DFT results

CoAl$_2$ (P$\bar{3}$m1) by DFT (PBEsol) => DOS within ~0.4 eV of E$_F$ 0.652 states/eV per atom, electron spin polarization in an energy window around E$_F$ -12.08 %, maximum local spin moment 0.479 Bohr magnetons
GaAlNP (R3m), (11$\bar{2}$0) surface plane, film 10.3 angstroms in thickness by DFT (r2SCAN) => VBM depth below vacuum 4.6 eV
InGaNSb (R3m) by SevenNet-l3i5 (machine-learned potential) => volume per atom 23 Å^3/atom
ordered Mg$_{0.75}$Zn$_{0.25}$SiO$_3$ (C2) by PBE+D3(BJ) (remark: doubtful: it includes the strain energy of another functional's geometry) => excess enthalpy over a mechanical mixture of C2/c MgSiO$_3$ and C2/c ZnSiO$_3$ -26.86 meV/atom
InAlSe$_3$ (R3c), (11$\bar{2}$0) surface plane, film 6.6 angstroms in thickness by HSE06@PBE => calculated energy gap 1.5 eV
dicobalt boride (I4/mcm) by DFT (PBEsol) => DOS within ~0.4 eV of E$_F$ 1.034 states/eV per atom, electron spin polarization in an energy window around E$_F$ -51.63 %, maximum local spin moment 1.044 Bohr magnetons; vs experiment: ordered moment 0.8 μB (tetragonal CuAl2-type, for Co)
indium(III) antimonide-I, Se$_\text{Sb}$, substitution level 1/16 by DFT (PBE) (remark: doubtful) => substitution energy E$_{sub}$ -0.5 eV
CsKBa4As2Br4 (Imm2) by PET-OMat-S (machine-learned potential) => volume per atom 41 Å^3/atom
α-magnesium metal, (10$\bar{1}$0) surface plane, film 16.5 angstroms in thickness by DFT (PBEsol) => electron work function 3.7 eV; vs experiment: Mg (P63/mmc): work function 3.67 eV (average over surfaces)
FePtNi$_2$ (Pmmm), (110) surface plane, film 6.3 angstroms in thickness by DFT (PBEsol) => calculated energy gap 0.0 eV
MnP-type ruthenium arsenide, (001) surface plane, film 6.3 angstroms in thickness by DFT (r2SCAN) => electron work function 5.1 eV
Cs$_3$La$_3$Si$_2$I$_4$ (Cc), Ba$_\text{La}$ (site 1 of 3), substitution level 1/6 by DFT (PBE) => total spin magnetic moment of the cell 1 Bohr magnetons, maximum local spin moment 0.147 Bohr magnetons
Al$_3$PAs$_2$ (P3m1), (11$\bar{2}$0) surface plane, film 4.0 angstroms in thickness by r²SCAN+D3(BJ) => VBM depth below vacuum 6.1 eV
HfSn$_2$S$_6$ (C2/m), sheet, layer number N = 1 by DFT (PBE) => electron affinity (EA) 5.8 eV
ordered Ga$_{0.5}$Al$_{1.5}$O$_3$ (R$\bar{3}$), (11$\bar{2}$0) surface plane, film 9.7 angstroms in thickness by DFT (PBEsol) => electron affinity (EA) 4.3 eV
white tin (tin), (001) surface plane, film 4.0 angstroms in thickness by DFT (r2SCAN) (remark: doubtful) => electron work function 4.7 eV; vs experiment: Sn (I41/amd): work function 4.38 eV (average of many determinations)